Calculated properties

compound; space group; case; lab value; theory; remark; result
Sn₃Si₃C₄Ge₂; Cm; -; -; DFT-r2SCAN; -; "lattice constant a 6.189 Å; lattice constant b 10.70 Å; lattice constant c 6.310 Å"
Zr2Ag; I4/mmm; -; a = 3.246, c = 12.004 Å (MoSi2 type); DFT-r2SCAN; -; "lattice constant a 3.267 Å; lattice constant c 11.98 Å"
CuSiO3; Pmma; -; a = 8.774, b = 2.833, c = 4.636 Å (orthorhombic, CuGeO3 type, powder, standard setting, X-ray diffraction, on the paper's own axes); r2SCAN+rVV10; not the ground state; "lattice constant a 8.567 Å; lattice constant b 2.831 Å; lattice constant c 4.620 Å"
Co6PdNi; P3m1; Cu substituting for Co (site 5 of 6), 4.17% Cu; -; DFT-r2SCAN; -; "lattice constant a 2.532 Å; lattice constant c 16.36 Å; mean distance from the doped site to its 12 nearest neighbours 2.509 Å; change in volume per atom 0.390 %"
Ga₂InP₃; C2/m; -; -; DFT-r2SCAN; -; "lattice constant a 13.31 Å; lattice constant b 3.930 Å; lattice constant c 11.26 Å; density 4.358 g/cm³; mean distance to the nearest neighbour 2.316 Å; β of the conventional cell 116.0 °"
Ta7Nb; I4/mmm; Zr substituting for Ta (site 1 of 3), 14.3% Zr; -; DFT-r2SCAN; -; "lattice constant a 4.697 Å; lattice constant c 13.46 Å; mean distance from the doped site to its 8 nearest neighbours 2.929 Å; change in volume per atom 2.944 %"
AlZnFe₂; I4̄m2; Cd_{Zn} center, 1 out of 9; -; DFT-r2SCAN; -; "lattice constant a 3.667 Å; lattice constant c 7.683 Å; mean distance from the doped site to its 12 nearest neighbours 2.691 Å; change in volume per atom 1.606 %"
CsCl-type ruthenium aluminide; -; Zr_{Al} center, 1 out of 16; -; DFT-r2SCAN; -; "lattice constant a 3.003 Å; mean distance from the doped site to its 8 nearest neighbours 2.669 Å; change in volume per atom 2.039 %"